Computed values

With DFT-r2SCAN, we obtain for Os₄Ni₅ (No. 139) a density of 15.97 g/cm³, a mean distance to the nearest neighbour of 2.553 Å, a lattice constant a of 7.692 Å, a lattice constant c of 3.705 Å and a mean distance from the Ni site to its 12 nearest neighbours of 2.579 Å. Calculations on W₂CrMn (No. 225) with DFT-HSE06 yield a Poisson's ratio (Hill average) of 0.282, a longitudinal speed of sound in a polycrystal of 5.970 km/s, a transverse speed of sound in a polycrystal of 3.291 km/s and an elastic Debye temperature of 460.3 K. With MACE-MPA-0 (machine-learned potential), we obtain for V₄Si₂CN (No. 164) a shear modulus (Hill average) of 86.10 GPa, a Young's modulus (Hill average) of 217.2 GPa, an elastic constant C11 of 261.4 GPa, an elastic constant C12 of 102.5 GPa, an elastic constant C13 of 111.5 GPa and an elastic constant C33 of 201.0 GPa. With DFT-HSE06, we obtain for Ga₄Y₃N₇ (No. 160) a density of 6.628 g/cm³, a mean distance to the nearest neighbour of 2.237 Å, a lattice constant a of 3.221 Å, a lattice constant c of 53.85 Å and a mean distance from the Y site to its 6 nearest neighbours of 2.344 Å. Calculations on LaGaAsBi (No. 20) with DFT-PBEsol yield a volume of 25.8 Å³ per atom. Calculations on Ga₇P₄Sb₃ (No. 160) (+1.5% biaxial strain in the (11-20) plane, other dimensions held) with DFT-PBEsol yield an energy relative to the unstrained cell of 4.848 meV/atom and a mean in-plane stress, positive in tension of 2.288 GPa. Calculations on Ti₂CrCoPt₂Al₂ (No. 47) with PET-OMat-S (machine-learned potential) yield an energy relative to the P-4m2 order of 46.18 meV/atom. With mBJ, we obtain for RaMoF6 (R-3m) (+2% biaxial strain in the (11-20) plane) a largest spin moment on one atom of 1.715 μB. Calculations on La₄InSbSe₂ (No. 10) with DFT-r2SCAN yield a calculated band gap of 0.00 eV. Calculations on HfNbGaC (No. 6) (on the lattice of TaNbGaC) with DFT (LDA) yield a calculated band gap of 0.00 eV. With DFT (LDA), we obtain for AlBN₂ (No. 156) a bulk modulus of 258 GPa. With v2-sregTM, we obtain for Ba2InAsP (P21/m) (at 0.5 GPa) a density of states within about 0.2 eV of the Fermi level of 0.429 states/eV per atom. Calculations on Ta₂Nb₄As₃Bi₃ (No. 8) with DFT-r2SCAN yield a shortest distance from Nb to its first shell of neighbours of 2.609 Å and a longest distance from Nb to its first shell of neighbours of 2.882 Å. Calculations on HfSTe (No. 156) with r²SCAN+D3(BJ) yield a volume of 26.4 Å³ per atom. With r²SCAN+D3(BJ), we obtain for W₂TiS₅Te (No. 8) a calculated smallest direct gap of 0.429 eV. With DFT-HSE06, we obtain for ScGaB2O6 (R-3) a calculated smallest direct gap of 6.668 eV. Calculations on Rb₂TaBr₂I₄ (No. 139) with DFT-HSE06 (remark: doubtful: it includes the strain energy of another functional's geometry) yield a formation energy of -1.21 eV per atom. With DFT-r2SCAN, we obtain for WAs (No. 62) a density of 13.16 g/cm³, a mean distance to the nearest neighbour of 2.552 Å, a lattice constant a of 6.112 Å, a lattice constant b of 3.396 Å, a lattice constant c of 6.292 Å and a mean distance from the As site to its 8 nearest neighbours of 2.700 Å. Calculations on bismuth selenobromide (No. 11) (on the lattice of BiSeCl) with DFT (LDA) yield a calculated smallest direct gap of 1.028 eV. In experiments on BiSeBr (Pnma), the smallest direct gap is 1.54 eV (film, room-temperature photoluminescence peak). With DFT-r2SCAN, we obtain for Zr3CrIn2C2 (P3m1) a calculated band gap of 0.00 eV. Calculations on Ti2Zr2O (P4/mmm) (+1.6% biaxial strain in the (110) plane) with MACE-MPA-0 (machine-learned potential) yield an energy relative to the unstrained cell of 5.972 meV/atom and a mean in-plane stress, positive in tension of 3.508 GPa. With DFT-r2SCAN, we obtain for BaAu (Pm-3m) a density of 8.790 g/cm³, a mean distance to the nearest neighbour of 3.449 Å, a lattice constant a of 3.982 Å and a shortest distance from Au to another atom of 3.449 Å. Calculations on C24H20Si (P-421c) (-1% biaxial strain in the (110) plane) with DFT (LDA) (remark: doubtful: the cell may not be fully relaxed) yield a calculated smallest direct gap of 4.079 eV. With MACE-MPA-0 (machine-learned potential), we obtain for Ba₃InO (No. 221) a bulk modulus of 32 GPa.